{"compound": "Zr6AlGa2C3", "space_group": "C2/m", "method": "BEEF-vdW", "computed band gap [eV]": 0.0}
{"compound": "Al6N2P3As", "space_group": "P3m1", "system": "in the Ga6N2P3As lattice", "method": "HSE06", "computed band gap [eV]": 0.3}
{"compound": "CsLiCdSe2", "space_group": "I-4m2", "system": "in the CsLiCdS2 lattice", "method": "rSCAN", "computed band gap [eV]": 2.4}
{"compound": "BiSbGeO5", "space_group": "Cm", "method": "HSE06", "computed band gap [eV]": 3.5}
{"compound": "AgGaSiSe4", "space_group": "I-4", "method": "PBEsol", "computed band gap [eV]": 1.5, "experiment": "AgGaSiSe4 (orthorhombic): band gap = 2.33 eV (300 K)"}
{"compound": "Sc3In2YN6", "space_group": "Amm2", "method": "HSE06", "computed band gap [eV]": 1.6}
{"compound": "AlInPSb", "space_group": "Cm", "method": "HSE06", "computed band gap [eV]": 1.3}
{"compound": "Mg4Mn4Si3Ge", "space_group": "I4mm", "system": "under uniaxial strain of +1.5% in the [110] direction, other dimensions fixed", "method": "r²SCAN+rVV10", "remark": "not the ground state", "computed band gap [eV]": 0.0}
{"compound": "HfSeS", "space_group": "P-3m1", "system": "SL with (m, n) = (2, 2)", "method": "TASK", "computed band gap [eV]": 1.6}
{"compound": "Sc2Ni2Si", "space_group": "Immm", "system": "-2.25% biaxial strain in (001), no Poisson relaxation", "method": "PBEsol", "computed band gap [eV]": 0.0}
{"compound": "BeZn2CdS4", "space_group": "P-42m", "system": "in the BeZn2CdSe4 lattice", "method": "HSE06", "computed band gap [eV]": 2.7}
{"compound": "AgCu2Al4", "space_group": "I4/mmm", "system": "in the RhCu2Al4 lattice", "method": "LDA", "computed band gap [eV]": 0.0}
{"compound": "BaCo2F6", "space_group": "P-31m", "system": "+1.6% strain applied along the [11-20] axis", "method": "r²SCAN0", "computed band gap [eV]": 6.4}
{"compound": "Fr2PdPtH4", "space_group": "Amm2", "method": "HSE06", "computed band gap [eV]": 1.2}
{"compound": "Ti2MoRu9", "space_group": "P-3m1", "method": "r²SCAN", "computed band gap [eV]": 0.0}
{"compound": "CsRbAgCl7", "space_group": "I-4m2", "method": "r²SCAN+D4", "computed band gap [eV]": 1.0}
{"compound": "Hg3BeSeTe3", "space_group": "Pmm2", "method": "evGW0@r²SCAN", "computed band gap [eV]": 0.5}
{"compound": "orthorhombic GeS", "system": "+1.6% strain applied along the [001] axis", "method": "LDA", "remark": "doubtful: it relaxed to a cell whose proportions differ from the given one's by over 8%", "computed band gap [eV]": 0.8, "experiment": "unstrained GeS (orthorhombic layered alpha-GeS, Pnma): band gap = 1.56 eV (300 K, optical absorption)"}
{"compound": "Ti3IrAgIn3", "space_group": "P-6", "method": "HSE06", "computed band gap [eV]": 0.0}
{"compound": "CoAs2O6", "space_group": "P-31m", "method": "TPSSh", "remark": "not the ground state", "computed band gap [eV]": 2.8}
{"compound": "CaCu2SiSe4", "space_group": "I-42m", "method": "GW (G0W0 from HSE06)", "remark": "doubtful: the k-mesh, or the interpolation on it, may be too coarse", "computed band gap [eV]": 2.4}
{"compound": "Sb2S3", "space_group": "P21/c", "system": "+1.6% biaxial strain in the (010) plane, other dimensions held", "method": "LDA", "computed band gap [eV]": 1.5, "experiment": "unstrained Sb2S3 (Pnma): band gap = 1.78 eV (direct)"}
{"compound": "FeSi", "space_group": "P6/mmm", "method": "HSE06", "computed band gap [eV]": 0.0, "experiment": "FeSi (cubic B20, P213): band gap = 0.07 eV (single crystal, 10 K, infrared reflectivity with Kramers-Kronig analysis)"}
{"compound": "PbCl4", "space_group": "I-42m", "method": "sX-LDA", "computed band gap [eV]": 2.7}
{"compound": "W2NiAl3", "space_group": "R-3m", "system": "under uniaxial strain of -4.5% in the [0001] direction, other dimensions fixed", "method": "LAK", "computed band gap [eV]": 0.0}
{"compound": "ordered Ge0.125Si0.875", "space_group": "Cm", "system": "-2.4% biaxial strain in (001), no Poisson relaxation", "method": "r²SCAN", "computed band gap [eV]": 0.5}
{"compound": "chalcopyrite AgGaS2", "space_group": "I-42d", "system": "under uniaxial strain of +2.4% in the [110] direction, other dimensions fixed", "method": "HSE06", "computed band gap [eV]": 2.2, "experiment": "unstrained AgGaS2 (chalcopyrite, I-42d): band gap = 2.69 eV (300 K, direct)"}
{"compound": "ScIn2AlN4", "space_group": "Cmmm", "method": "HSE06", "computed band gap [eV]": 2.2}
{"compound": "HfPdCuSi2", "space_group": "I-4m2", "method": "optB88-vdW", "computed band gap [eV]": 0.0}
{"compound": "PbAl4Sb4S", "space_group": "R3m", "method": "HSE06", "computed band gap [eV]": 1.1}
{"compound": "CsLuSeTe", "space_group": "R3m", "method": "HSE06", "computed band gap [eV]": 2.0}
{"compound": "TaNiCo4", "space_group": "F-43m", "method": "WC", "computed band gap [eV]": 0.0}